AlN in F-43m (-1.5% uniaxial strain along [111]) was studied in DFT-HSE06, where its calculated minimum direct band gap equals 5.565 eV. When AlN (F-43m) is measured, the smallest direct gap is 5.93 eV (film, spectroscopic ellipsometry).
Within vdW-DF-cx, PbZnS2 in Pmn21, orthorhombic (at 2 GPa) is found to have a calculated minimum direct band gap of 0.732 eV.
ordered Cd0.25Mg0.75Se0.75Te0.25 in R3m, rhombohedral was studied in DFT-HSE06, where its calculated minimum direct band gap equals 2.542 eV.
Within DFT-HSE06, CsRb2At3 in P-3m1, trigonal (+1% biaxial strain parallel to (0001)) is found to have a calculated minimum direct band gap of 3.894 eV.
Within SG4, Zr2N2S in I4/mmm is found to have a calculated minimum direct band gap of 1.059 eV.
Within DD-RSH-CAM, KIrS2 in R-3m, rhombohedral is found to have a calculated minimum direct band gap of 2.877 eV.
Within HSE06+D3(BJ), InS in R3m, rhombohedral is found to have a calculated minimum direct band gap of 1.703 eV. When InS (orthorhombic, Pnnm) is measured, the smallest direct gap is 2.58 eV (single crystal, 10 K, optical absorption).
MgSiO3 in R32 was studied in DD-RSH-CAM, where its calculated minimum direct band gap equals 9.398 eV. Measurements on MgSiO3 (enstatite, Pbca) find a band gap of 8.8 eV (300 K, normal-incidence specular reflectance).
YScO3 in Imma (at 10 GPa) was studied in r2SCAN0, where its calculated minimum direct band gap equals 6.601 eV.
P in Amm2 (-1% biaxial strain in the (001) plane) was studied in DFT (LDA), where its calculated minimum direct band gap equals 0.874 eV. Measurements on unstrained P (black phosphorus, Cmce) find a band gap of 0.3 eV (direct).
Within r2SCAN+D3(BJ), CO2 in C2, monoclinic is found to have a calculated minimum direct band gap of 8.508 eV.
Within DFT (LDA), F in C2/m, monoclinic is found to have a calculated minimum direct band gap of 2.417 eV.
Within DFT-HSE06, InCdBiCl6 in P312 is found to have a calculated minimum direct band gap of 4.070 eV, a GH of 5.12 GPa, a Young's modulus (Voigt–Reuss–Hill average) of 13.77 GPa, an elastic constant C11 of 29.73 GPa, an elastic constant C12 of 17.57 GPa and an elastic constant C13 of 10.38 GPa.
Within DFT-PBEsol, low quartz (SiO2) is found to have a calculated minimum direct band gap of 5.991 eV. Experiment gives SiO2 (P42/mnm) an optical gap of 8.75 eV (single crystal, 290 K, optical absorption threshold).
rutile SnO2 in P42/mnm, tetragonal (at 4.5 GPa) was studied in DFT-HSE06, where its calculated minimum direct band gap equals 3.166 eV. Measurements on SnO2 (rutile, P42/mnm) at ambient pressure find a band gap of 3.8 eV (powder, UV-vis-NIR diffuse reflectance).
Within HISS, RbBe2F5 in C2, monoclinic (shear strain of +4.5% between the [001] and [010] directions) is found to have a calculated minimum direct band gap of 10.51 eV, an energy difference ΔE with respect to the unstrained lattice of 1.039 meV/atom and a shear stress of 0.517 GPa.